Computed values

PET-OMat-S (machine-learned potential) run on Nb3WC4 (R-3m, No. 166) finished: volume = 11.2 Å³ per atom
PET-MAD-S 1.6 (machine-learned potential) run on Pb3Sn2Se4Te (R3m, No. 160) finished: volume = 29.8 Å³ per atom
PBEsol run on SnNi2Se2S (C2/m, No. 12) finished: volume = 17.7 Å³ per atom
PET-MAD-S 1.6 (machine-learned potential) run on Hf6VAs2 (P-62m, No. 189) finished: volume = 19.1 Å³ per atom
PBEsol run on Pt3PdCo2Si6 (Pmm2, No. 25) finished: volume = 13.2 Å³ per atom
PBEsol run on Co5NiPt2 (Amm2, No. 38) finished: volume = 11.7 Å³ per atom
r2SCAN run on L21 UNi2In finished: volume = 16.6 Å³ per atom
mBEEF run on Ni5Pt3Si4 (I-42m, No. 121) finished: volume = 13.1 Å³ per atom
r²SCAN+D3(BJ) run on 1T-PdS2 (P-3m1) finished: volume = 17.4 Å³ per atom [expt.: PdS2 (Pbca): volume = 18.99 Å³/atom (diffraction)]
r2SCAN run on BaPb2Sc4O9 (R-3m, No. 166) finished: volume = 14.2 Å³ per atom
PET-OMAD-S (machine-learned potential) run on Ca2Sn2AsP (P4mm, No. 99) finished: volume = 25.7 Å³ per atom
PET-MAD-S 1.6 (machine-learned potential) run on Ca3CdZn2N2As2 (Pm, No. 6) finished: volume = 18.7 Å³ per atom
r²SCAN+D3(BJ) run on Hf2SSe2Te (Pm, No. 6) finished: volume = 26.3 Å³ per atom
PBEsol run on Ta3Nb5N6 (Amm2) finished: volume = 11.6 Å³ per atom
PBEsol run on Pt2Pd8Bi (C2/m, No. 12) finished: volume = 15.3 Å³ per atom
PBEsol run on LaBiIn2O6 (Pmn21, No. 31) finished: volume = 13.8 Å³ per atom
PET-OMat-S (machine-learned potential) run on Rh2CuAl3 (P2/m, No. 10) finished: volume = 13.5 Å³ per atom
PBEsol run on Ta3Mo3C5N (P2, No. 3) finished: volume = 10.6 Å³ per atom
MACE-MPA-0 (machine-learned potential) run on Hf2PdAg3 (P4mm, No. 99) finished: volume = 18.3 Å³ per atom
r²SCAN+rVV10 run on Sc2ZrTi3Nb2C8 (C2/m, No. 12) finished: volume = 11.3 Å³ per atom
SevenNet-l3i5+D3(BJ) (machine-learned potential) run on NbSe2Cl2 (P-1) finished: volume = 23.3 Å³ per atom [expt.: volume = 23.68 Å³/atom (diffraction)]
PBEsol run on Ti3WNi2 (P4/mmm, No. 123) finished: volume = 14.0 Å³ per atom
r2SCAN run on Sn3Ge5 (P-43m, No. 215) finished: volume = 27.3 Å³ per atom
r²SCAN+SOC run on TiW4 (I4/m, No. 87) finished: volume = 15.8 Å³ per atom